Calculated properties

| formula | symmetry | case | experiment | theory | remark | result |
|---|---|---|---|---|---|---|
| C₁₀H₁₀Fe | P2₁/c, #14 | pressurized to 1 GPa | - | mBEEF | doubtful | average electron effective mass 4.31 m0 |
| ordered W₀.₅Mo₀.₅Te₂ | Amm2, #38 | - | - | DFT (LDA) | - | computed VBM–CBM gap 0.91 eV |
| Pd₃Sn | Fm3̄m, #225 | - | Pd3Sn (Pm-3m): volume 15.61 Å³/atom (diffraction) | TM | - | volume per atom 15.9 Å^3/atom |
| Hf₆Ga₂C | P4/mmm, #123 | - | - | MACE-MPA-0 (machine-learned potential) | - | formation energy per atom -0.41 eV atom⁻¹ |
| NpZn3 | Pm-3m | - | - | DFT-HSE06 | not the ground state | volume per atom 19.8 Å^3/atom |
| 1T-TiSe₂ | - | +1.5% [11̄00] uniaxial strain | unstrained TiSe2 (1T, normal state (1x1x1), P-3m1): band gap 0.08 eV (300 K, ARPES) | r²SCAN+D3(BJ) | - | computed VBM–CBM gap 0.00 eV |
| PbGe2Cl6 | C2/m | -3% uniaxial strain along [100], other dimensions held | - | r²SCAN+rVV10 | - | nearest-neighbor distance averaged over all atoms 2.394 Å; shortest center-to-vertex distance in the Ge coordination polyhedron 2.331 Å; largest Ge–ligand distance in the first coordination shell 2.365 Å |
| MnAl | P4/mmm, #123 | +1.5% [110] uniaxial strain | - | DFT-r2SCAN | - | net magnetization 1.32 Bohr magnetons per atom |
| BaCaZr₂O₆ | P4/mmm, #123 | - | - | MS2 | doubtful: it includes the strain energy of another functional's geometry | formation energy per atom -3.41 eV atom⁻¹ |
| TiAg₂Al | P4/mmm, #123 | - | - | DFT-PBEsol | - | formation energy per atom -0.06 eV atom⁻¹ |
| Rb₂Au₆SnGe | R3m, #160 | - | - | DFT-HSE06 | - | computed min. direct gap 0.296 eV |
| Ta₄Rh | I4/m, #87 | biaxial ε∥ = -3%, (001) plane | - | DFT-PBEsol | - | volume per atom 16.4 Å^3/atom |